Calculated properties

formula & space group & case & functional & volume [Å³/atom] & measured \\
\hline
orthorhombic SiS2 & Ibam & -0.5% uniaxial strain along [100] & r2SCAN+D3(BJ) & 24.1 & unstrained SiS2 (Ibam): volume = 24.65 Å³/atom (diffraction) \\
La$_{2}$AgAl$_{7}$ & P4mm, no. 99 & - & r2SCAN+rVV10 & 20.9 & - \\
CaNi2Si & P63/mmc & - & PBEsol & 16.4 & volume = 17.16 Å³/atom (diffraction) \\
ordered Zn$_{2}$PI$_{0.5}$Br$_{0.5}$ & I-4, no. 82 & - & r2SCAN & 24.6 & - \\
HgSbP & Cm, no. 8 & - & r2SCAN+D3(BJ) & 28.1 & - \\
ScAgS$_{2}$ & P-42$_{1}$m, no. 113 & - & LDA & 17.9 & - \\
In3GaAsPSb2 & Cm & - & HSE06 & 29.3 & - \\
Ta$_{2}$O$_{5}$ & Cmmm, no. 65 & (010) in-plane biaxial strain of +1.6% & SevenNet-l3i5 (machine-learned potential) & 14.5 & unstrained Ta2O5 (Pmmm): volume = 12.73 Å³/atom (diffraction) \\